DFT results

Within r2SCAN+rVV10, α-Bi2O2(SeO3) (space group Aem2) is found to have a m*h,b of 1.8 m_e, a hole effective mass along a of 1.9 m_e and a m*h,∥c of 5.5 m_e. Within r2SCAN+rVV10, CsTiSe2S (space group P-1, #2) is found to have a hole effective mass at 6° from [101] of 0.68 m_e, a hole effective mass at 12° from [011] of 3.0 m_e and a hole effective mass at 14° from [110] of 5.5 m_e. CuNiF6 (space group R-3, #148) was studied in r2SCAN+U, where its hole eff. mass (ab plane) equals 12 m_e and its m*h,∥c equals 7.5 m_e. Ag3AsSe3 (space group R3c, #161) was studied in DFT-r2SCAN, where its hole eff. mass (ab plane) equals 0.40 m_e and its m*h,∥c equals 0.94 m_e. Within r2SCAN+rVV10, RbHg2VBr8 (space group P-1) is found to have a hole effective mass at 20° from [10−1] of 3.9 m_e, a hole mass mh at 6° off the b-axis of 5.6 m_e and a hole effective mass at 11° from [1−11] of 17 m_e. In the lab, TlSe (I4/mcm) shows a hole mass of 0.6 m_e (conductivity and Hall effect). tetragonal TlSe was studied in r2SCAN+rVV10, where its hole eff. mass (ab plane) equals 0.35 m_e and its m*h,∥c equals 0.99 m_e. Ba2PuNbO6 (space group C2/m, #12) was studied in DFT-r2SCAN, where its hole effective mass mh* at 5° from the (100) normal equals 9.4 m_e, its m*h,b equals 20 m_e and its hole mass 5° off the c-axis equals 22 m_e. Within r2SCAN+rVV10, FrLuPo2 (space group R-3m) is found to have a hole eff. mass (ab plane) of 0.32 m_e and a m*h,∥c of 2.9 m_e. Within r2SCAN+rVV10, Rb2LiPS4 (space group P-1, #2) is found to have a m* of holes at 7° from the a-axis of 2.3 m_e, an effective hole mass at 4 degrees from the direction perpendicular to the a–c plane of 4.2 m_e and a hole mass 19° off the ab-plane normal of 7.4 m_e. K3LuGe2O7 (space group P6_3/mmc, #194) was studied in DFT-r2SCAN, where its hole eff. mass (ab plane) equals 2.1 m_e. Within r2SCAN+U, Zn(VO)2(PO4)2 (space group Fdd2, #43) is found to have a m*h,∥c of 3.6 m_e, a hole effective mass along a of 14 m_e and a m*h,b of 34 m_e. Within DFT-r2SCAN, DyCu(TeO3)2Cl (space group P2_1/c, #14) is found to have a m* of holes at 24° from the a-axis of 28 m_e, a m*h,b of 39 m_e and an effective mass of holes in the [101] direction of 42 m_e. C22H20N6O10Zn (space group P-1, #2) was studied in r2SCAN+rVV10, where its m* of holes at 2° from the a-axis equals 0.90 m_e and its effective hole mass at 7 degrees from the direction perpendicular to the a–c plane equals 18 m_e. Within r2SCAN+rVV10, Cs2Se2S (space group Cmc2_1, #36) is found to have a hole effective mass along a of 3.6 m_e, a m*h,∥c of 4.4 m_e and a m*h,b of 21 m_e. Within r2SCAN+U, FrRa2Ni2F9 (space group R3m) is found to have a hole eff. mass (ab plane) of 5.8 m_e and a m*h,∥c of 15 m_e. Within r2SCAN+rVV10, Tl4Sm3ErS8 (space group R-3m, #166) is found to have a hole eff. mass (ab plane) of 0.55 m_e and a m*h,∥c of 0.21 m_e.